First-principles data

formula, space group, case, method, remark, theoretical smallest direct gap [eV], experimental value
orthorhombic O2 Pb1(001) slab, Pnma, 14.1-Å-thick slab, r²SCAN, "doubtful: the cells may differ in a second way, such as a distortion that only some of them made, so their differences needn't come from the stated change", 0.488, -
ilmenite SnTiO3, -, -, rVV10, -, 1.654, -
monoclinic Hf3 S2 Se8 Ti2, C2/m, "two-dimensional (2D) nanosheet, 1L", HSE06+D3(BJ), -, 0.818, -
orthorhombic Cd1 O8 Sn7, Pmm2, "two-dimensional (2D) nanosheet, 2 ML", HSE, -, 0.724, -
monoclinic N3 Sr2 Ta1(001) slab, C2/c, 18.7-Å-thick slab, r2SCAN+SOC, -, 2.241, -
NaPSe3, C2/m, "(010) surface, 11.5 Å film", HSE, -, 2.257, -
trigonal Hf3 S4 Se2, P31m, "two-dimensional (2D) nanosheet, 3 ML", HSE06+D3, -, 2.329, -
tetragonal C4 Ca1 O4(110) slab, I41/amd, 7.3-Å-thick slab, HSE, -, 5.036, -
ZrTi2GeO8, Cmm2, "(100) surface, 9.7 Å film", GGA-PBEsol, -, 1.274, -
orthorhombic As2 Ba1 Mg1 Sr1(100) slab, Cmc21, 4.5-Å-thick slab, GGA-PBEsol, -, 0.958, -
orthorhombic P1 S3 Tl1, Immm, -, GGA-PBEsol, -, 1.500, -
rhombohedral Ge1 P1, R-3m, "two-dimensional (2D) nanosheet, 4 ML", HISS, -, 2.268, bulk Ge1 P1 (C2/m): band gap = 0.9 eV